[SevenNet-l3i5 (machine-learned potential)] Hg₅SSeTe₃ (R3m, #160), -2% [0001] uniaxial strain (remark: without LO-TO splitting): highest-frequency Γ mode without LO–TO splitting = 222 1/cm
[r2SCAN meta-GGA] Ag₂Hf₃Pd (P4/mmm, #123): atomic volume = 19.0 Å³/atom
[PET-OMat-S (machine-learned potential)] Ni2InSn (P4/mmm): G_Hill = 24.45 GPa, modulus of elasticity (Hill average) = 68.42 GPa, ω_max(Γ) of the simulation cell = 185.9 1/cm, ν_VRH = 0.399, longitudinal sound velocity vl (polycrystalline) = 3.972 km s⁻¹, S-wave velocity of the polycrystalline material = 1.628 km s⁻¹
[r2SCAN meta-GGA] Co₆Sn₃TiZr₂ (Immm, #71): magnetization M = 0.50 μ_B/atom
[r2SCAN meta-GGA] InO₄ScZn (Imma, #74): enthalpy of formation = -2.45 eV per atom
[DFT (PBEsol)] PdAgN2 (P63/mmc): atomic volume = 12.3 Å³/atom
[r2SCAN meta-GGA] ScAuAg (I4mm), -1% uniaxial strain along [110] (remark: without LO-TO splitting): highest-frequency Γ mode without LO–TO splitting = 218 1/cm
[BLYP+U] Hf4C3O (Cmmm): atomic volume = 12.8 Å³/atom
[r2SCAN meta-GGA] Sc3Zn (I4/mmm): ab-plane ρ × λ = 15.79 10⁻¹⁶ Ω m², ρλ product along [001] = 11.27 10⁻¹⁶ Ω m²
[GFN1-xTB (tight binding)] zinc-blende BP (F-43m), -3.6% uniaxial strain along [001], other dimensions held: elastic strain energy = 15.19 meV/atom, stress along the uniaxial loading direction (positive for tension) = -11.52 GPa
[DFT-LDA] As₂SSc₃ (Immm, #71), -2% (100) biaxial strain: calculated bandgap = 0.00 eV
[r2SCAN meta-GGA] Cu₂NaTe₂Tl (P3̄m1, #164): orientationally averaged effective hole mass (harmonic average) = 0.391 mₑ
[DFT (PBEsol)] ordered Ga₀.₂₅Al₀.₇₅N (P3m1, #156), +1.5% [0001] uniaxial strain: elastic strain energy = 2.365 meV/atom, stress along the uniaxial loading direction (positive for tension) = 5.013 GPa
[DFT (PBEsol)] NiAl (nickel monoaluminide) (Cmcm, #63): atomic volume = 12.2 Å³/atom; vs lab value: NiAl (Pm-3m): volume = 11.96 Å³/atom (diffraction)
[DFT (PBEsol)] BaCuIr₂ (R3m, #160), -2.4% (0001) biaxial strain (remark: without LO-TO splitting): highest-frequency Γ mode without LO–TO splitting = 239 1/cm
[PBEsol+DMFT] CoGeTa (P4/nmm, #129), -0.75% [001] uniaxial strain: maximum PM-phase persistent d-shell moment = 0.127 Bohr magnetons, largest instantaneous d-shell moment m_inst = 1.392 Bohr magnetons, mass enhancement m*/m = 1.222
[r2SCAN meta-GGA] F₆Mn₂Sr (P3̄1m, #162): magnetization M = 1.11 μ_B/atom
[DFT (PBEsol)] AgAl₂AuLa₈ (I4/mmm, #139) (remark: doubtful: the cell and its end members may not have kept one structure): energy of mixing ΔE_mix (reference states: La₄AgAl and La₄AuAl, both in space group P4/mmm) = -3.075 meV/atom
[PBEsol+D3(BJ)] Ba4Tl3InBi2As2 (Cm): electron band mass = 0.39 mₑ
[ωB97X] MgZnO2 (R3m): calculated min. direct gap = 8.369 eV; vs lab value: MgZnO2 (alloy, P63mc): band gap = 4.5 eV (film)
[TM] W3Al (Pm-3n): atomic volume = 15.3 Å³/atom
[r2SCAN meta-GGA] Pd₃Sn (Pmmn, #59): enthalpy of formation = -0.49 eV per atom
[MS-B86bl] YTaAs (I4/mmm): mean density of states in a window of roughly ±0.2 eV centred on EF = 0.607 states/eV per atom
[r2SCAN meta-GGA] Ge₂Si (Pnnm, #58): mean density of states in a window of roughly ±0.2 eV centred on EF = 0.299 states/eV per atom
[DFT-LDA] GaO₆SSb (P312, #149): ε∞ (isotropic average) = 5.830, mean long-wavelength refractive index = 2.415
[DFT-LDA] Cd₂La₂NSb₂ (I4/mmm, #139): mean density of states in a window of roughly ±0.2 eV centred on EF = 0.376 states/eV per atom
[PET-OMat-S (machine-learned potential)] AsBa₂O₆Sc (Fm3̄m, #225): G_Hill = 93.90 GPa, modulus of elasticity (Hill average) = 231.0 GPa, second-order elastic constant C11 = 242.3 GPa, second-order elastic constant C12 = 92.86 GPa, second-order elastic constant C44 = 109.4 GPa, ν_VRH = 0.230
[MEAM (force field)] V3Ni2 (I4/mmm), +2% uniaxial strain along [001]: atomic volume = 12.7 Å³/atom
[r2SCAN+D4] ordered MgSe₀.₅S₁.₅ (Pm, #6) (remark: doubtful: it includes the strain energy of another functional's geometry): energy of mixing ΔE_mix (reference states: MgSe₂ and MgS₂, both in space group R3̄m) = 15.83 meV/atom
[DFT (PBEsol)] Al₂NP (P3m1, #156), -0.5% (0001) biaxial strain: frequency of the lowest Γ-point optical mode (negative values denote imaginary frequencies) = 73.50 1/cm
[DFT (PBEsol)] Hf₂In₃Mg₆Zr (C2/m, #12), under an applied pressure of 4 GPa (remark: without LO-TO splitting): highest-frequency Γ mode without LO–TO splitting = 312 1/cm
[DFT (PBEsol)] HfNiZn (I4mm, #107): second-order elastic constant C13 = 138.7 GPa, second-order elastic constant C33 = 175.8 GPa, second-order elastic constant C44 = 51.03 GPa, orientationally averaged unscreened plasma frequency = 2.934 eV, Drude plasma frequency for light polarized in the basal plane = 3.098 eV, intraband plasma energy for polarisation parallel to the c axis = 2.576 eV